DFT results

DFT-PBEsol run on ordered Hf0.6Zr0.4C in R-3m, #166, +2% strain applied along the [0001] axis finished: volume per atom = 12.6 Å3/atom
WC run on MoSeTe, sheet, +2.4% biaxial strain in its plane finished: calculated Eg^dir = 1.187 eV
DFT-r2SCAN run on In2GaPAs2 in P-4m2, #115 finished: calculated Eg^dir = 0.557 eV
PET-OMAD-S (machine-learned potential) run on LiPt2S3 in R-3m, #166 finished: elastic modulus C44 = 3.50 GPa, Hill-averaged Poisson ratio = 0.368
DFT-PBEsol run on Ta2NbP3 in P-62m, #189 finished: volume per atom = 17.5 Å3/atom
DFT-PBEsol run on NiAg2Al5 in Pmm2, #25, (001)-plane biaxial strain: +2.4% finished: DOS near EF (about ±0.2 eV) = 0.319 states/eV per atom, avg. in-plane stress (+ = tension) = 3.276 GPa
PET-OMAD-S (machine-learned potential) run on tetragonal WSi2 finished: structural energy difference relative to the P6222 form = -58.06 meV per atom
WC run on CoPd in R-3m, #166, (10-10) plane strained biaxially by +1.5%, remaining dimensions unchanged finished: DOS near EF (about ±0.2 eV) = 1.151 states/eV per atom, mean magnitude of the group velocity on the Fermi surface = 3.430 10⁵ m/s, degree of spin polarisation around EF = -74.58 %, maximum spin magnetic moment on a single atom = 1.953 Bohr magnetons; vs expt.: unstrained CoPd (phase not stated): ordered moment 2 μB (for Co, neutron diffraction)
GFN1-xTB (tight binding) run on SnGe4Si7 in Cm, #8 finished: volume per atom = 23.4 Å3/atom
PBE+D3(BJ) run on InGaAl2N4 in I-42m, #121, +6.75% [100]/[001] shear strain finished: strain energy Es = 22.70 meV per atom, shear stress = 9.026 GPa
DFT-PBE run on PbCdSeTe in P3m1, #156 finished: volume per atom = 38.7 Å3/atom
DFT-PBEsol run on ordered CdS0.5Se0.5 in P3m1, #156, in the Hg2SSe lattice finished: lowest optical phonon frequency at Γ (imaginary shown as negative) = 39.67 cm⁻¹
DFT-r2SCAN run on moganite (SiO2) in C2/c, +2% uniaxial strain along [001] finished: effective mass of electrons = 0.50 m₀; vs expt.: SiO2 (amorphous): electron mass 0.5 m_e (film, tunnelling effective mass, thermally grown thin oxide, Fowler-Nordheim tunnelling)
PBE+D3(BJ) run on ZrReS2Te2 in P-6m2 finished: volume per atom = 21.9 Å3/atom
DFT-r2SCAN run on TiTa in Cmmm, #65, -1.6% strain applied along the [100] axis finished: volume per atom = 17.5 Å3/atom
DFT (LDA) run on VSSe in P3m1, #156 finished: DOS near EF (about ±0.2 eV) = 0.738 states/eV per atom, maximum spin magnetic moment on a single atom = 0.000 Bohr magnetons
DFT (LDA) run on ordered MoS0.25Te1.75 in P3m1, #156 (remark: doubtful: it includes the strain energy of another functional's geometry) finished: ΔHf = -0.36 eV atom⁻¹
DFT-HSE06 run on ScGe2SbTe5 in P3m1, #156 finished: calculated bandgap energy = 0.65 eV
DFT (LDA) run on Fe2CO in R-3m, #166, FM ordering finished: DOS near EF (about ±0.4 eV) = 0.948 states/eV per atom, degree of spin polarisation around EF = -63.87 %, maximum spin magnetic moment on a single atom = 1.741 Bohr magnetons
DFT-PBE run on β′-ZnAg in Pm-3m finished: volume per atom = 16.1 Å3/atom; vs expt.: volume 15.72 Å³/atom (diffraction)
DFT-r2SCAN run on LaFe2Si2 in I4/mmm, #139, in the LaRu2Si2 lattice finished: DOS near EF (about ±0.2 eV) = 0.592 states/eV per atom
DFT-PBEsol run on Fe2PtNi2 in Cm, #8, (001) plane strained biaxially by +3%, remaining dimensions unchanged finished: magnetization M = 1.42 Bohr magnetons per atom
PBE+U run on Ca4CrRe2O12 in R-3m, #166 finished: magnetization M = 0.10 Bohr magnetons per atom
DFT-PBE run on Pt3SSe5, ultrathin sheet finished: mean distance to the closest neighbouring atom = 2.480 Å, thickness excluding van der Waals radii = 2.646 Å, a-axis lattice constant = 6.437 Å, average Pt-site bond length (6 nearest neighbors) = 2.508 Å